Computed values

wurtzite AlN with La on 25% of the cation sites, with the dopants filling adjacent basal planes in turn, stress-free, Al36La12N48 cell by GGA-PBEsol (remark: not checked against measurements) → a lattice parameter 3.266 Å, unit-cell edge c 5.460 Å
polar orthorhombic (Pca21) HfO2 with Nd on 12.5% of the cation sites and compensating vacancies on 3.12% of the O sites, stress-free, one quasi-random Hf28Nd4O62 cell by r²SCAN+rVV10 (remark: not checked against measurements; the polar phase is strongly distorted) → a lattice parameter 5.228 Å, cell parameter b 5.092 Å, unit-cell edge c 5.142 Å
ZrO2:Mg (Pca2₁, 3.12% cation-site substitution, 1.56% of O sites vacant for charge balance), (001) film, +1% epitaxial strain, one Zr31MgO63 SQS supercell by GGA-PBEsol (remark: not checked against measurements) → a lattice parameter 5.300 Å, cell parameter b 5.099 Å, unit-cell edge c 5.050 Å
perovskite phase of KNbO3, (001)-oriented film under -3% biaxial strain, space group P4mm, pseudocubic setting with a ≤ b by DFT-LDA (remark: not checked against measurements) → unit cell parameter a 3.845 Å, unit-cell edge length b 3.845 Å, cell parameter along the c axis 4.113 Å, unit-cell volume per formula unit (V/Z) 60.81 Å^3, average inter-octahedral bond angle at the shared anions 170.6 degrees
GaN:Sc (16.7 cat%), layered hexagonal structure with the layers fixed flat, epitaxially strained to the (0001) plane of the wurtzite phase at -3% biaxial strain, single Ga40Sc8N48 SQS by DFT-LDA (remark: not checked against measurements) → a lattice parameter 3.112 Å, unit-cell edge c 5.698 Å
HfO2:La (Pca2₁, 6.25% cation-site substitution, 1.56% of O sites vacant for charge balance), (001) film, -2% epitaxial strain, one Hf30La2O63 SQS supercell by GGA-PBEsol (remark: not checked against measurements) → a lattice parameter 5.154 Å, cell parameter b 4.943 Å, unit-cell edge c 5.159 Å
ZrSi2-type HfSi2, c < a < b setting by r²SCAN → unit-cell parameter a 3.656 Å, cell parameter along the b axis 14.590 Å, unit-cell edge length c 3.641 Å; vs observed: a = 3.672, b = 14.57, c = 3.641 Å (diffraction, on the paper's own axes)
(10-10)-plane 180° domain wall of wz-Al0.926Ca0.037Si0.037N, zigzag IDB* wall, 1 random configuration, cell size 216 sites by r²SCAN+rVV10 → single-domain lattice constant a 3.123 Å, single-domain lattice constant c 4.990 Å
gadolinium-doped wurtzite Ga0.75Sc0.25N (16.7% of cation sites), fully relaxed, single Ga28Sc12Gd8N48 SQS by r²SCAN (remark: not checked against measurements) → a lattice parameter 3.401 Å, unit-cell edge c 5.251 Å
wurtzite AlN doped with 25% In on the cation sites, with the dopants aligned in continuous columns along the c axis, fully relaxed Al36In12N48 supercell by r²SCAN (remark: not checked against measurements) → a lattice parameter 3.214 Å, unit-cell edge c 5.162 Å
ZrBi [Cmcm], axes a < b < c by r²SCAN → unit-cell parameter a 3.893 Å, cell parameter along the b axis 10.838 Å, unit-cell edge length c 14.447 Å; vs observed: a = 3.858, b = 10.77, c = 14.325 Å (293 K, diffraction, on the paper's own axes)
Hf0.5Zr0.5O2:Lu (Pca2₁, 6.25% cation-site substitution, 1.56% of O sites vacant for charge balance), (111) film, 0% epitaxial strain, one Hf15Zr15Lu2O63 SQS supercell by r²SCAN+rVV10 (remark: not checked against measurements) → a lattice parameter 5.250 Å, cell parameter b 5.052 Å, unit-cell edge c 5.093 Å
perovskite SrTiO3 with 1 La for Sr and 1 Li for Sr in 4 formula units, lowest arrangement found, stress-free, space group Cm, pseudocubic axes a ≤ b ≤ c by r²SCAN+rVV10 (remark: not checked against measurements) → unit cell parameter a 3.826 Å, unit-cell edge length b 3.901 Å, cell parameter along the c axis 3.925 Å, unit-cell volume per formula unit (V/Z) 58.58 Å^3, average inter-octahedral bond angle at the shared anions 163.1 degrees, greatest deviation of any interaxial angle from 90° 1.0 degrees
layered hexagonal phase of GaN containing zinc at 25% and hafnium at 25% of the cation sites, constrained to stay flat, fully relaxed, single Ga24Zn12Hf12N48 SQS by GGA-PBEsol (remark: not checked against measurements) → a lattice parameter 3.445 Å, unit-cell edge c 4.645 Å
perovskite (SrTiO3)_8 containing 4 substitutional Ba at Sr positions, one quasi-random cell, (110) film at +2% biaxial strain, space group Cc, pseudocubic axes a ≤ b by DFT-LDA (remark: not checked against measurements; for one orientation of the dopants) → unit cell parameter a 3.918 Å, unit-cell edge length b 3.918 Å, cell parameter along the c axis 3.979 Å, unit-cell volume per formula unit (V/Z) 61.05 Å^3, average inter-octahedral bond angle at the shared anions 173.0 degrees, greatest deviation of any interaxial angle from 90° 1.8 degrees
Hf0.5Zr0.5O2:Y (Pca2₁, 12.5% cation-site substitution, 3.12% of O sites vacant for charge balance), fully relaxed, single Hf14Zr14Y4O62 SQS by r²SCAN → a lattice parameter 5.273 Å, cell parameter b 5.090 Å, unit-cell edge c 5.140 Å
CaHg2 [P6/mmm] by r²SCAN → unit-cell parameter a 4.939 Å, unit-cell edge length c 3.581 Å; vs observed: a = 4.887, c = 3.573 Å (AlB2 type)
NTi [Fm-3m], held under 2 GPa of isotropic tension by r²SCAN → unit-cell parameter a 4.241 Å; vs observed: NTi (Fm-3m) at ambient pressure: a = 4.24 Å
polar orthorhombic (Pca21) ZrO2 with Ga on 3.12% of the cation sites and Ta on 3.12% of the cation sites, stress-free, one quasi-random Zr30GaTaO64 cell by HSE (remark: not checked against measurements) → a lattice parameter 5.272 Å, cell parameter b 5.045 Å, unit-cell edge c 5.073 Å
SrTiO3 perovskite with 1 Ti on Sr sites and 1 strontium vacancy per 8 f.u., most stable configuration found, fully relaxed, P1 symmetry, pseudocubic a ≤ b ≤ c by GGA-PBEsol (remark: not checked against measurements; functionals give different space groups) → unit cell parameter a 3.839 Å, unit-cell edge length b 3.843 Å, cell parameter along the c axis 3.989 Å, unit-cell volume per formula unit (V/Z) 58.83 Å^3, average inter-octahedral bond angle at the shared anions 161.6 degrees, greatest deviation of any interaxial angle from 90° 1.3 degrees
Zn and Zr co-doped wurtzite AlN (4.17% and 4.17% of cation sites, respectively), fully relaxed, single Al44Zn2Zr2N48 SQS by r²SCAN (remark: not checked against measurements) → a lattice parameter 3.136 Å, unit-cell edge c 5.004 Å
SrTiO3 perovskite (2 Al_Ti + 1 O vacancy per 8 f.u.), lowest arrangement found, stress-free, space group Amm2, pseudocubic axes a ≤ b ≤ c by DFT-LDA (remark: not checked against measurements) → unit cell parameter a 3.818 Å, unit-cell edge length b 3.818 Å, cell parameter along the c axis 3.851 Å, unit-cell volume per formula unit (V/Z) 56.14 Å^3, average inter-octahedral bond angle at the shared anions 170.4 degrees, greatest deviation of any interaxial angle from 90° 0.1 degrees
rock salt Al0.75Sc0.25N with Ca on 12.5% of the cation sites and compensating vacancies on 4.17% of the N sites, stress-free, one quasi-random Al30Sc12Ca6N46 cell by GGA-PBEsol (remark: not checked against measurements) → a lattice parameter 4.280 Å
LuPt2Si2 [I4/mmm] by r²SCAN (remark: the lattice has imaginary phonons at 295 K in one or more functionals) → unit-cell parameter a 4.1409 Å, unit-cell edge length c 9.7517 Å; vs observed: a = 4.095, c = 9.939 Å (diffraction)
TaNiP [Pnma], axes b < a < c by r²SCAN → unit-cell parameter a 6.085 Å, cell parameter along the b axis 3.558 Å, unit-cell edge length c 7.062 Å
polar orthorhombic (Pca21) ZrO2 with La on 6.25% of the cation sites, Ti on 3.12% of the cation sites and compensating vacancies on 1.56% of the O sites, stress-free, one quasi-random Zr29La2TiO63 cell by DFT-LDA (remark: not checked against measurements) → a lattice parameter 5.226 Å, cell parameter b 5.037 Å, unit-cell edge c 5.067 Å
anatase-based superlattice with TiO2 and SnO2 layers parallel to the (001) plane, alternating layers 3 and 1 cation planes thick, no external stress, P-4m2 structure, ideal anatase setting with a ≤ b by r²SCAN+rVV10 (remark: not checked against measurements) → unit cell parameter a 3.811 Å, unit-cell edge length b 3.811 Å, cell parameter along the c axis 9.847 Å, unit-cell volume per formula unit (V/Z) 35.75 Å^3
HfO2:In (Pca2₁, 12.5% cation-site substitution, 3.12% of O sites vacant for charge balance), fully relaxed, single Hf28In4O62 SQS by HSE (remark: not checked against measurements) → a lattice parameter 5.248 Å, cell parameter b 5.056 Å, unit-cell edge c 5.089 Å
zb-AlN:Ca,Hf with Ca on 25% and Hf on 25% of cation sites, fully relaxed, single Al24Ca12Hf12N48 SQS by r²SCAN (remark: not checked against measurements) → a lattice parameter 4.727 Å
yttrium-doped wurtzite Al0.67Sc0.33N (8.33% of cation sites), (0001) film, +3% epitaxial strain, one Al28Sc16Y4N48 SQS supercell by DFT-LDA (remark: not checked against measurements) → a lattice parameter 3.409 Å, unit-cell edge c 4.652 Å
perovskite phase of BaSnO3, sp. gr. I4/mcm, zero applied stress, pseudo-cubic basis with c ≥ b ≥ a by GGA-PBEsol (remark: its symmetry isn't settled) → unit cell parameter a 4.119 Å, unit-cell edge length b 4.119 Å, cell parameter along the c axis 4.130 Å, unit-cell volume per formula unit (V/Z) 70.06 Å^3
Zn and W co-doped wurtzite GaN (12.5% and 4.17% of cation sites, respectively), fully relaxed, single Ga40Zn6W2N48 SQS by GGA-PBEsol (remark: not checked against measurements) → a lattice parameter 3.206 Å, unit-cell edge c 5.204 Å